DFT results

formula; space group; system; measured; theory; remark; result
CsCl-type iron monoaluminide; -; Sn_Al defect, 1 in 16; -; PBE; -; "length of lattice vector a 2.898 Å; mean distance between the dopant and its 8 nearest neighbours 2.563 Å; change in cell volume per atom 1.670 %"
TaVC; P3m1; O_C defect, 1 in 9; -; PBE; -; "length of lattice vector a 3.027 Å; c lattice constant 4.724 Å; mean distance between the dopant and its 6 nearest neighbours 2.157 Å; change in cell volume per atom -0.285 %"
RuMnO4; Cmmm; -; -; PBE; doubtful; "length of lattice vector a 6.353 Å; unit-cell edge length b 6.436 Å; c lattice constant 2.968 Å; calculated density 6.022 g/cm^3; mean nearest-neighbor separation 1.921 Å; shortest interatomic contact 1.909 Å"
ordered In0.8Al0.2As; Cm; -; -; PBE; -; "length of lattice vector a 7.470 Å; unit-cell edge length b 4.313 Å; c lattice constant 17.78 Å"
KAu5; P6/mmm; -; a = 5.663, c = 4.483 Å (diffraction); PBE; -; "length of lattice vector a 5.814 Å; c lattice constant 4.521 Å"
tin dioxide; P3221; -; SnO2 (P42/mnm): density 7 g/cm³ (288 to 298 K); r2SCAN; -; "length of lattice vector a 5.271 Å; c lattice constant 6.246 Å; calculated density 4.996 g/cm^3; mean nearest-neighbor separation 1.946 Å; shortest interatomic contact 1.946 Å"
SrAu5; P6/mmm; -; a = 5.627, c = 4.616 Å (diffraction); PBEsol; doubtful: the k-mesh, or the interpolation on it, may be too coarse; "length of lattice vector a 5.571 Å; c lattice constant 4.603 Å; calculated density 14.39 g/cm^3; mean nearest-neighbor separation 2.865 Å; average distance d_avg from Sr to the 18 nearest atoms 3.481 Å"
CsCl-type PtAl; -; -; PtAl (P213): density 12.8 g/cm³ (X-ray); PBEsol; -; "length of lattice vector a 3.057 Å; calculated density 12.90 g/cm^3; mean nearest-neighbor separation 2.648 Å; shortest interatomic contact 2.648 Å"
Pt3NiSi4; P21/m; -; -; r2SCAN; -; "length of lattice vector a 5.480 Å; unit-cell edge length b 3.533 Å; c lattice constant 11.81 Å; conventional unit-cell parameter β 90.22 degrees"
WMoS2Se2; P3m1; I substituting for Se (next to 3 Mo), 1 in 8; -; PBE+D3(BJ); -; "length of lattice vector a 3.222 Å; c lattice constant 12.55 Å; mean distance between the dopant and its 3 nearest neighbours 2.778 Å; change in cell volume per atom 1.719 %"
Sb4SeTe5; P-1; -; -; PBE+D3(BJ); -; "length of lattice vector a 4.220 Å; unit-cell edge length b 7.285 Å; c lattice constant 10.24 Å; calculated density 6.538 g/cm^3; mean nearest-neighbor separation 2.995 Å; average distance d_avg from Se to the 6 nearest atoms 3.030 Å"
Ni2In3; P-3m1; Pb substituting for In (11-fold site), 1 in 18; -; PBEsol; -; "length of lattice vector a 4.364 Å; c lattice constant 5.296 Å; mean distance between the dopant and its 11 nearest neighbours 2.938 Å; change in cell volume per atom 0.776 %"
TiGe3O8; C2/m; N_O defect (site 2 of 3), 6.25% N; -; PBEsol; -; "length of lattice vector a 8.976 Å; unit-cell edge length b 5.852 Å; c lattice constant 4.486 Å; mean distance between the dopant and its 3 nearest neighbours 1.939 Å; change in cell volume per atom 0.791 %"
aluminum antimonide; -; -; a = 6.136 Å (zincblende, 298 K); PBE; -; length of lattice vector a 6.222 Å
magnesium oxide; -; -; a = 4.2 Å (rock salt, powder XRD); PBE; -; length of lattice vector a 4.247 Å
ordered CoNiSi3.5Ge0.5; Fmm2; In_Si defect (site 1 of 5), 1 in 14; -; PBE; -; "length of lattice vector a 7.746 Å; unit-cell edge length b 7.750 Å; c lattice constant 11.01 Å; mean distance between the dopant and its 4 nearest neighbours 2.509 Å; change in cell volume per atom 3.287 %"
PaPt3; P63/mmc; -; a = 5.704, c = 4.957 Å (powder, Debye-Scherrer X-ray diffraction); r2SCAN; -; "length of lattice vector a 5.717 Å; c lattice constant 5.083 Å"
Zr2TiPdSi4; Pm; Ge substituting for Si (next to 2 Pd, 5 Si, 2 Ti and 3 Zr), 12.5% Ge; -; r2SCAN; -; "length of lattice vector a 5.312 Å; unit-cell edge length b 3.743 Å; c lattice constant 6.628 Å; mean distance between the dopant and its 12 nearest neighbours 2.859 Å; change in cell volume per atom 0.999 %"
ordered In0.5Al0.5N; I-42d; Zr_In defect, 1 in 8; -; r2SCAN; -; "length of lattice vector a 4.723 Å; c lattice constant 9.206 Å; mean distance between the dopant and its 4 nearest neighbours 2.094 Å; change in cell volume per atom 0.916 %"
ZrSnSe2Te2; Pm; -; -; PBE+D3(BJ); -; "length of lattice vector a 6.437 Å; unit-cell edge length b 3.814 Å; c lattice constant 6.983 Å; calculated density 6.036 g/cm^3; mean nearest-neighbor separation 2.753 Å; conventional unit-cell parameter β 90.57 degrees"
Hf4ZrCN4; R3m; -; -; PBE; -; "length of lattice vector a 3.234 Å; c lattice constant 39.56 Å"
Y2Te2Se; -; Br_Te defect in a sheet, 1 in 14; -; PBEsol; -; "length of lattice vector a 4.177 Å; thickness excluding van der Waals radii 6.921 Å; mean distance between the dopant and its 3 nearest neighbours 2.878 Å; relative change in area per atom -1.088 %"
AgCuAl2; Cm; -; -; PBE; -; "length of lattice vector a 9.062 Å; unit-cell edge length b 3.019 Å; c lattice constant 4.582 Å; calculated density 6.077 g/cm^3; mean nearest-neighbor separation 2.657 Å; conventional unit-cell parameter β 100.6 degrees"
TaInS2; P3m1; P_S defect, 1 in 18; -; PBEsol; -; "length of lattice vector a 3.276 Å; c lattice constant 8.640 Å; mean distance between the dopant and its 3 nearest neighbours 2.468 Å; change in cell volume per atom -0.647 %"